First-principles data

## Ge4SSe3 in No. 6, Cl-for-S substitution (ClS) (site 1 of 2), 1 out of 4
MACE-MPA-0 (machine-learned potential) results
remark: doubtful: it includes the strain energy of another functional's geometry
substitution energy: -0.1 eV

## Hf8C2N3 in C2/m, neutral C vacancy, 26-atom cell, from the pure elements
HSE results
remark: doubtful: it includes the strain energy of another functional's geometry
defect formation energy: 1.7 eV

## TiSbSe4, neutral Se vacancy (VSe) (next to 1 Sb and 2 Ti) in a sheet, 36-atom simulation cell, with respect to the elemental phases
GGA-PBEsol results
defect formation energy: 0.6 eV

## LaY2In9 intermetallic in No. 123, Sn-for-In substitution (SnIn) (site 3 of 4), 1 out of 18
optPBE-vdW results
remark: doubtful: it includes the strain energy of another functional's geometry
substitution energy: -0.1 eV

## Au2Ag3 intermetallic in No. 12, (0 0 1) facet, slab thickness = 13.6 Å
PET-OMAD-S (machine-learned potential) results
surface energy: 1.3 J/m2

## SrScSn intermetallic, (100)-oriented slab, approximately 7 Å thick, indexed in the ordered unit cell, with Mn on the outermost Sc sites
GGA-PBEsol results
net moment: 0.9 μB/atom

## Pt2SSe2Te in P21
HSE results
calculated widest gap near the Fermi level: 1.816 eV
calculated gap between filled and empty levels: 1.816 eV

## post-perovskite MgGeO3(1 1 0) surface in No. 63, slab thickness = 10.8 Å
HISS+SOC results
calculated smallest direct gap: 4.806 eV
experimental value: bulk MgGeO3 (Pbca): optical gap 5.68 eV (polycrystal, 295 K, diffuse reflectance)

## barium manganese rhenium oxide (Ba2MnReO6) in No. 139
HSE results
density of states within about 0.4 eV of the Fermi level: 0.075 states/eV per atom
spin polarisation near the Fermi level: -50.15 %
largest spin moment on one atom: 4.272 μB

## CaPd12 intermetallic in No. 191
r2SCAN+rVV10 results
density of states within about 0.4 eV of the Fermi level: 1.321 states/eV per atom

## Al7P3As4 in No. 1, neutral Al vacancy (VAl) (site 6 of 7), supercell size: 28 atoms
HSE results
remark: doubtful
calculated widest gap near the Fermi level: 1.186 eV

## Sc3Ga intermetallic in No. 221, neutral O interstitial (O_{i}), supercell size: 32 atoms
GAM results
density of states within about 0.4 eV of the Fermi level: 1.211 states/eV per atom

## magnesium aluminum oxide (MgAl2O4) in No. 63, Bi-for-Mg substitution (BiMg), 1 out of 10
LDA results
calculated widest gap near the Fermi level: 4.243 eV
calculated gap between filled and empty levels: 0.000 eV

## BaPdGa6 intermetallic in No. 123
r²SCAN results
density of states within about 0.4 eV of the Fermi level: 0.296 states/eV per atom

## YSc2Ir3 intermetallic in No. 123, (1 1 0) facet, slab thickness = 9.2 Å
SOGGA results
work function: 4.0 eV

## zirconium nickel tin antimonide (Zr10NiSnSb4) in No. 5, neutral Sn on the Zr site (SnZr) (6-fold site), 32-atom simulation cell, with respect to the elemental phases
r²SCAN results
defect formation energy: 1.7 eV